Computed values

Task: estimate the PBEsol result for As1 Ga5 N1 P3 (space group R3m) (remark: without LO-TO splitting).
Answer: highest phonon wavenumber at q = 0 (without LO–TO splitting) 579 1/cm

Task: estimate the r2SCAN result for Cd1 Mg2 O4 Zn1 (space group I4̄2m) (remark: without LO-TO splitting).
Answer: highest phonon wavenumber at q = 0 (without LO–TO splitting) 532 1/cm

Task: estimate the PBEsol result for Si3Ge2Sn (space group I-4m2) (-3.6% uniaxial strain along [001]) (remark: without LO-TO splitting).
Answer: highest phonon wavenumber at q = 0 (without LO–TO splitting) 454 1/cm

Q: What does vdW-DF2 give for Al1 Co2 Si1 (space group Fm3̄m) (+1.6% isotropic strain within the (110) plane) (remark: without LO-TO splitting)?
A: The highest phonon wavenumber at q = 0 (without LO–TO splitting) is 328 1/cm.

Q: What does PET-OMAD-S+D3(BJ) (machine-learned potential) give for silicon monotelluride (space group Cmc2₁) (under biaxial strain of -3% in the (010) plane, other dimensions fixed) (remark: doubtful: it relaxed to a cell whose proportions differ from the given one's by over 8%; without LO-TO splitting)?
A: The highest phonon wavenumber at q = 0 (without LO–TO splitting) is 540 1/cm.

Q: What does PBEsol give for Na2 Rb2 Se1 Te1 (space group P4mm) (remark: without LO-TO splitting)?
A: The highest phonon wavenumber at q = 0 (without LO–TO splitting) is 193 1/cm.

Q: What does PBEsol give for P1 S1 Se2 Tl1 (space group Immm) (remark: without LO-TO splitting)?
A: The highest phonon wavenumber at q = 0 (without LO–TO splitting) is 504 1/cm.

Task: estimate the HSE06 result for Mg3 Se7 Zn4 (space group R3) (remark: without LO-TO splitting).
Answer: highest phonon wavenumber at q = 0 (without LO–TO splitting) 296 1/cm

Task: estimate the LDA result for Ge3 Pb1 Si3 Sn1 (space group Pm) (remark: without LO-TO splitting).
Answer: highest phonon wavenumber at q = 0 (without LO–TO splitting) 368 1/cm

Q: What does PET-OMAD-S (machine-learned potential) give for orthorhombic tungsten diphosphide (-2% isotropic strain within the (001) plane) (remark: without LO-TO splitting)?
A: The highest phonon wavenumber at q = 0 (without LO–TO splitting) is 531 1/cm.
In experiments on unstrained WP2 (Cmc21), the highest zone-centre phonon is 550 cm⁻¹ (single crystal, Raman scattering).

Task: estimate the rVV10 result for W2SeS2Te (space group Cm) (-1% uniaxial strain along [001]) (remark: without LO-TO splitting).
Answer: highest phonon wavenumber at q = 0 (without LO–TO splitting) 393 1/cm

Q: What does PBEsol give for Pt2Mo-type VNi2 (space group Immm) (+1.6% biaxial strain in the (010) plane) (remark: without LO-TO splitting)?
A: The highest phonon wavenumber at q = 0 (without LO–TO splitting) is 271 1/cm.

Q: What does r2SCAN give for Ba1 S2 Se2 Y2 (space group Cccm) (same cell size and shape as BaIn₂S₂Se₂) (remark: without LO-TO splitting)?
A: The highest phonon wavenumber at q = 0 (without LO–TO splitting) is 368 1/cm.

Q: What does HSE06 give for Br5 K2 Mo1 O1 (space group I4mm) (remark: without LO-TO splitting)?
A: The highest phonon wavenumber at q = 0 (without LO–TO splitting) is 1019 1/cm.

Task: estimate the AM05 result for NaGeH (space group P21/m) (remark: without LO-TO splitting).
Answer: highest phonon wavenumber at q = 0 (without LO–TO splitting) 1618 1/cm

Q: What does PBEsol give for Pd1 Sb3 Ti2 (space group P4̄m2) (same cell size and shape as Hf₂PdSb₃) (remark: without LO-TO splitting)?
A: The highest phonon wavenumber at q = 0 (without LO–TO splitting) is 195 1/cm.

Q: What does PBEsol give for Mg4 N6 Nb1 P1 (space group Cm) (same cell size and shape as Mg₄AsPN₆) (remark: without LO-TO splitting)?
A: The highest phonon wavenumber at q = 0 (without LO–TO splitting) is 961 1/cm.

Task: estimate the r2SCAN result for Hg1 Mg3 S4 (space group Cmmm) ([100]–[010] shear strain: +1.8%) (remark: without LO-TO splitting).
Answer: highest phonon wavenumber at q = 0 (without LO–TO splitting) 320 1/cm

Q: What does r2SCAN give for Ga2 Se1 Te2 (space group Cc) (-1.5% isotropic strain within the (010) plane) (remark: without LO-TO splitting)?
A: The highest phonon wavenumber at q = 0 (without LO–TO splitting) is 272 1/cm.

Q: What does rVV10 give for ScTeBr (space group C2/m) (remark: without LO-TO splitting)?
A: The highest phonon wavenumber at q = 0 (without LO–TO splitting) is 275 1/cm.

Task: estimate the PBEsol result for Cu1 La1 Y1 Zn1 (space group F4̄3m) (remark: without LO-TO splitting).
Answer: highest phonon wavenumber at q = 0 (without LO–TO splitting) 135 1/cm

Task: estimate the PBEsol result for Ag2 Ga1 In1 (space group P4/mmm) (remark: without LO-TO splitting).
Answer: highest phonon wavenumber at q = 0 (without LO–TO splitting) 146 1/cm

Task: estimate the PET-OMAD-S (machine-learned potential) result for Y2CuIn (space group Fm-3m) (remark: without LO-TO splitting).
Answer: highest phonon wavenumber at q = 0 (without LO–TO splitting) 152 1/cm

Q: What does r2SCAN give for Sn7Se5Te2 (space group R-3m) (remark: without LO-TO splitting)?
A: The highest phonon wavenumber at q = 0 (without LO–TO splitting) is 152 1/cm.

Q: What does SevenNet-l3i5 (machine-learned potential) give for As4 Cd2 Si1 Sn1 (space group I4̄) (remark: without LO-TO splitting)?
A: The highest phonon wavenumber at q = 0 (without LO–TO splitting) is 320 1/cm.

Task: estimate the rVV10 result for Cl4 Ga1 S1 Ta1 (space group C2) (remark: without LO-TO splitting).
Answer: highest phonon wavenumber at q = 0 (without LO–TO splitting) 470 1/cm

Task: estimate the r2SCAN result for SrAgRhH6 (space group F-43m) (remark: without LO-TO splitting).
Answer: highest phonon wavenumber at q = 0 (without LO–TO splitting) 1928 1/cm

Q: What does r2SCAN+D3(BJ) give for S1 Se3 Sn3 Te2 (space group P3m1) (remark: without LO-TO splitting)?
A: The highest phonon wavenumber at q = 0 (without LO–TO splitting) is 296 1/cm.

Task: estimate the PET-OMat-S (machine-learned potential) result for Cu1 In1 Sn1 (space group P6₃mc) (remark: without LO-TO splitting).
Answer: highest phonon wavenumber at q = 0 (without LO–TO splitting) 154 1/cm

Task: estimate the PBEsol result for HfP2 (space group P4/nmm) (remark: without LO-TO splitting).
Answer: highest phonon wavenumber at q = 0 (without LO–TO splitting) 322 1/cm

Task: estimate the PBEsol result for Cs2 Ir1 Li1 O6 (space group Fm3̄m) (remark: without LO-TO splitting).
Answer: highest phonon wavenumber at q = 0 (without LO–TO splitting) 736 1/cm

Q: What does rVV10 give for C2 Cu1 N2 S2 (space group P1̄) (remark: not the ground state; without LO-TO splitting)?
A: The highest phonon wavenumber at q = 0 (without LO–TO splitting) is 2091 1/cm.